1. tetragonal Ag4Cl5Na [I4/mmm], (100) face, 7.7 Å thin film: vdW-DF-cx electron affinity 3.89 eV
2. orthorhombic CoGeV [Pnma]: HSE12s computed band gap 0.00 eV
3. B8 magnesium telluride, selenium incorporated on the magnesium sublattice, 1-in-24 replacement: r2SCANh computed widest gap near the Fermi level 1.300 eV, computed gap between filled and empty levels 1.300 eV; vs observed: undoped MgTe (F-43m): band gap = 3.6 eV
4. monoclinic lanthanum orthotantalate [P2_1/c], carbon incorporated on the oxygen sublattice (site 4 of 4), 1-in-16 replacement: SevenNet-l3i5 (machine-learned potential) substitution energy 7.68 eV
5. orthorhombic AgAl2Cu2Pt3 [Pmmm], neutral aluminum vacancy, 32-atom simulation cell: r²SCAN mean outward shift of the defect site's first shell of neighbours -0.020 Å, largest shift of a host atom 0.143 Å
6. tetragonal NiPTa4 [P4/mcc]: r2SCAN+rVV10 volume 15.3 Å³/atom
7. rhombohedral Br2CaHg [R-3m], (11-20) face, 14.5 Å thin film: HSE12s+SOC (remark: doubtful: the result may owe much to the strain of another method's geometry) ionization energy 4.80 eV
8. RuIr2Si2 [P-3m1], (11-20) surface, 11.9 Å film: MACE-MPA-0 (machine-learned potential) surface energy 2.27 J/m2
9. tetragonal CoNi2Pd [P4/mmm], (110) face, 3.6 Å thin film: HSE06 (remark: doubtful: the run may have ended in a false, metastable or unconverged electronic or spin state) net moment 1.14 μB/atom
10. orthorhombic B2NP [Pmc2_1], tellurium incorporated on the phosphorus sublattice, 1-in-16 replacement: HSE06 (remark: doubtful: it includes the strain energy of another functional's geometry) substitution energy 6.16 eV
11. Si11C [P-4m2], neutral C interstitial, 48-atom cell: rev-vdW-DF2 density of states within about 0.4 eV of the Fermi level 0.127 states/eV per atom
12. orthorhombic N2OZr2 [Immm], vanadium incorporated on the zirconium sublattice, with 10% vanadium and +3% equibiaxial strain parallel to (100) in the ordered crystal's frame: DD-RSH-CAM (remark: doubtful) computed widest gap near the Fermi level 3.502 eV